Simulation summary

rock-salt TiC (Fm-3m, cubic) by WC => volume per atom 10.0 Å³/atom [observed: volume 10.13 Å³/atom (diffraction)]
AcRhH6 (R-3m) by sX-LDA => volume per atom 9.6 Å³/atom
MnP-type NiSi (Pnma, orthorhombic) by MS-PBEl => volume per atom 11.8 Å³/atom [observed: volume 12.15 Å³/atom (diffraction)]
ZrNiAl-type LaPdSn by CHGNet 0.3.0 (machine-learned potential) => volume per atom 24.7 Å³/atom
BaCa2Mg6Sb6 (P-31m) by DFT-r2SCAN => volume per atom 30.0 Å³/atom
InAl3N3P (Amm2) by PET-OMat-S (machine-learned potential) => volume per atom 14.0 Å³/atom
orthorhombic Au3Cu5 (Cmmm, orthorhombic), biaxially strained by +2.4% in the (001) plane by DFT-HSE06 => volume per atom 14.4 Å³/atom
rhombohedral Y5N4 (R-3m, rhombohedral) by r2SCAN+D3(BJ)-ATM => volume per atom 16.6 Å³/atom
trigonal AgAlS2 (P3m1, trigonal), biaxially strained by -1.6% in the (11-20) plane by DFT-r2SCAN => volume per atom 17.9 Å³/atom [observed: unstrained AgAlS2 (P3m1): volume 18.14 Å³/atom (diffraction)]
trigonal InGa3P4 (P3m1, trigonal) by PET-OMat-S (machine-learned potential) => volume per atom 22.2 Å³/atom
MoNi5 (Cmmm) by r2SCAN+rVV10 => volume per atom 11.1 Å³/atom
tetragonal Cs2KMoBrF5 (I4mm, tetragonal), biaxially strained by -3% in the (001) plane by GAM => volume per atom 25.2 Å³/atom
Ta2VCN2 (Cm) by PET-MAD-S 1.6 (machine-learned potential) => volume per atom 10.3 Å³/atom
rhombohedral LiAl2BiO6 (R3, rhombohedral) by MACE-MPA-0+D3(BJ) (machine-learned potential) => volume per atom 10.1 Å³/atom
TiZr2Zn3 (P4/mmm) by SevenNet-l3i5 (machine-learned potential) (remark: doubtful: it relaxed to a cell whose proportions differ from the given one's by over 8%) => volume per atom 17.7 Å³/atom
MgO (Fm-3m) by AFQMC => volume per atom 9.3 Å³/atom [observed: volume 9.34 Å³/atom (296 K, diffraction)]
tetragonal V2Ir3Al (P4/mmm, tetragonal) by LAK => volume per atom 13.9 Å³/atom
orthorhombic Ga2Se3 (Pbcn, orthorhombic) by DFT-PBEsol => volume per atom 20.6 Å³/atom [observed: Ga2Se3 (Cc): volume 24.56 Å³/atom (diffraction)]
Hg2MoWO8 (C2) by CHGNet 0.3.0 (machine-learned potential) => volume per atom 14.6 Å³/atom
rhombohedral ScCd3AlO6 (R3m, rhombohedral) by MACE-MPA-0 (machine-learned potential) => volume per atom 13.8 Å³/atom
monoclinic In2ZrF6 (C2/m, monoclinic), +2% [100] uniaxial strain by r2SCAN+SOC => volume per atom 19.5 Å³/atom
cubic Ti4Si3C (Pm-3m, cubic) by DFT-r2SCAN => volume per atom 14.9 Å³/atom
monoclinic CsAlSe3 (Cc, monoclinic) by AM05 => volume per atom 34.1 Å³/atom
PbSe2 (Fd-3m) by PET-OMat-S (machine-learned potential) => volume per atom 30.0 Å³/atom